Computed values

LiMnF3 in Pc, No. 7 was studied in r2SCAN+U, where its density equals 3.51 g/cm³ and its energy above competing phases equals 34 meV/atom.
Within r²SCAN, chalcopyrite BeCN2 (temperature: 300) is found to have a lattice thermal conductivity in its best direction at 300 K by the Boltzmann equation in r2SCAN of 439.06 W/(m K), a mean lattice thermal conductivity with one isotope of each element at 300 K by the Boltzmann equation in r2SCAN of 425.71 W/(m K), a share of the heat-carrying phonons' scattering that is by four-phonon collisions at 300 K by the Boltzmann equation in r2SCAN of 1.6 %, a free path beyond which half of the heat is carried at 300 K by the Boltzmann equation in r2SCAN of 205.7 nm, a lattice thermal conductivity along a at 300 K by the Boltzmann equation in r2SCAN of 410.78 W/(m K) and a lattice thermal conductivity along b at 300 K by the Boltzmann equation in r2SCAN of 410.78 W/(m K).
Within r2SCAN+rVV10, ThB2C in R-3m, No. 166 is found to have a volume of 12 Å³/atom.
Within r²SCAN, Zr2O in Pnnm is found to have a phonon-limited resistivity at 300 K of 35 μΩ cm.
Within HSE, Cs2Tl8LuAl9Ge10O40 in P-4, No. 81 is found to have an electronic permittivity of 2.68, a lowest optical vibration at Γ of -19 cm⁻¹ and a highest vibration at Γ, with the longitudinal shift of 979 cm⁻¹.
Ag6Zn3Si5Te12 in R3, No. 146 was studied in MPB, on r2SCAN with the gap of HSE06, where its least pitch of two waveguides at 1550 nm equals 1108 nm.
Within r2SCAN+DMFT at 600 K with no U on the anions and a fixed double counting, SrCoN in Cmcm, No. 63 (double counting: fixed, bands: r2scan, kelvin: 600, wavelength: 5000) is found to have a paramagnet's gap in DMFT's optics of 0.0 eV, a reflectance at 5000 nm by DMFT of 61 %, an absorption coefficient at 5000 nm by DMFT of 15.6 per μm, a weight of the conductivity under 0.5 eV by DMFT, as a share of the bands' of 69 %, a solar absorptance of a flat surface by DMFT of 66 % and a daylight transmittance of a metal's 10 nm film by DMFT of 63 %.
Within r²SCAN, C8H8Br in C222 is found to have a least plasma energy over polarisations of 0.01 eV, a ratio of the second-greatest to the greatest of the three principal plasma energies of 0.67, a share of sunlight that a flat surface absorbs of 38 %, a transmittance of daylight through a film 10 nm thick of 95 %, a plasmonic quality −ε1/ε2 at 633 nm of 6.48 and a reflectance at 633 nm of 64 %.
Within r²SCAN, Cs3KRe2N6 in Cm, No. 8 is found to have a volume of 23 Å³/atom.
Within r²SCAN, Al4Si3O12 in C2/m (temperature: 300) is found to have a lattice thermal conductivity in its best direction at 300 K by the Boltzmann equation in r2SCAN of 48.63 W/(m K), a mean lattice thermal conductivity with one isotope of each element at 300 K by the Boltzmann equation in r2SCAN of 29.79 W/(m K), a share of the heat-carrying phonons' scattering that is by four-phonon collisions at 300 K by the Boltzmann equation in r2SCAN of 2.7 %, a free path beyond which half of the heat is carried at 300 K by the Boltzmann equation in r2SCAN of 43.3 nm, a lattice thermal conductivity along a at 300 K by the Boltzmann equation in r2SCAN of 21.46 W/(m K) and a lattice thermal conductivity along b at 300 K by the Boltzmann equation in r2SCAN of 48.63 W/(m K).
Within r2SCAN+rVV10, Pb3MgSeS3 in I-43m, No. 217 is found to have an energy of formation of -0.9 eV/atom.
Experimentally, RhSn (P213) has a volume of 16.92 Å³/atom (diffraction). Within r²SCAN, RhSn in Pnma is found to have a volume of 19 Å³/atom.